Simulation summary

Crystal; Symmetry; Case; Functional; Remark; Result; measured
monoclinic Nb6As5P; C2; +1% biaxial strain in the (001) plane; GGA-PBEsol; -; V/N 17 Å^3/atom; -
hexagonal LiMg2 intermetallic; P63/mmc; -; GGA-PBE; doubtful; density of states within about 0.2 eV of the Fermi energy 0.383 states/eV per atom; -
β-Co; -; -; GGA-PBE; doubtful; "density 9.539 g/cm^3; mean nearest-neighbour (NN) spacing 2.439 angstrom; a-axis lattice constant 3.449 angstrom; mean Co-site bond distance (CN = 12) 2.439 angstrom"; density 8.75 g/cm³ (β, fcc, 298 K), a = 3.537 Å
1T-HfSe2; P-3m1; -1.5% biaxial strain in the (0001) plane; PBE+D3(BJ); -; strain along the (0001) plane normal 0.559 %; -
rhombohedral barium scandium titanium oxide BaSc2TiO6; R32; -; GGA-PBE; -; "a-axis lattice constant 5.669 angstrom; unit cell dimension c 14.69 angstrom; density 4.522 g/cm^3; mean nearest-neighbour (NN) spacing 1.993 angstrom"; -
24R-SiC; R3m; at 3 GPa; SevenNet-l3i5 (machine-learned potential); -; V/N 10 Å^3/atom; SiC (24-layer polytype, R3m) at ambient pressure: volume 10.37 Å³/atom (diffraction)
tetragonal scandium manganese tin carbide ScMn5Sn2C2; I4/mmm; -; DFT-LDA; doubtful: it includes the strain energy of another functional's geometry; E_form 0.1 eV/atom; -
Pb2AlBiO6; Fm-3m; at 8 GPa; GGA-PBEsol; -; computed minimum vertical band gap 0.566 eV; -